First-principles data

- NbPtS$_2$Se$_2$ (Pm, #6), ultrathin sheet, 1 layer: r2SCAN+D3(BJ) E$_f$ -0.59 eV per atom
- Ta$_2$W$_4$Mo (Cm, #8): GGA-PBEsol N(E) within ~0.2 eV of E$_F$ 0.405 states/eV per atom, modulus of rigidity (Hill average) 123.6 GPa, E$_{Hill}$ 323.8 GPa, ν$_{VRH}$ 0.310, longitudinal wave speed c$_L$ in a polycrystal 5.050 km/s, transverse wave speed c$_T$ in a polycrystalline solid 2.651 km/s
- RbLi₂InCl₆ (11-20) surface (R-3), 9.6 Å thick: HSEsol+SOC calculated lowest direct bandgap 4.679 eV
- ordered GaP$_{0.5}$Sb$_{0.5}$ (C2/m, #12), (010) facet, 5.5 Å film: LDA calculated electronic band gap 0.00 eV
- SiBiTe$_3$ (R$\bar{3}$, #148): HSE06+D3 calculated lowest direct bandgap 1.343 eV; vs measured: band gap 0.25 eV (infrared absorption edge)
- ordered HfS$_{0.2}$Se$_{1.8}$ (Cm, #8): rev-vdW-DF2 E$_f$ -1.38 eV per atom
- V$_5$Mo$_2$ (C2/m, #12), (100) facet, 13.4 Å film: HSE calculated electronic band gap 0.00 eV
- SrCuGaSi$_2$ (I$\bar{4}$m2, #119), neutral Cu-on-Si antisite, 25-atom cell, from the pure elements: GGA-PBEsol defect formation energy -0.03 eV
- PtAu$_5$ (Cmmm, #65): HSE03 N(E) within ~0.2 eV of E$_F$ 0.249 states/eV per atom
- BaLa$_2$SnO$_6$ (P2$_1$/c, #14), (001) facet, 8.7 Å film: GGA-PBEsol calculated electronic band gap 2.76 eV
- ordered Mg$_{0.5}$Zn$_{0.5}$S$_{0.5}$Se$_{0.5}$ (R3m, #160), (11$\bar{2}$0) facet, 6.0 Å film: r²SCAN mean distance to the closest neighbouring atom 2.341 Å, extent of the slab's atomic coordinates along the surface normal 4.298 Å, shortest interatomic contact 2.241 Å
- Ba$_2$VSe$_3$S (P2$_1$, #4): GGA-PBEsol E$_f$ -1.51 eV per atom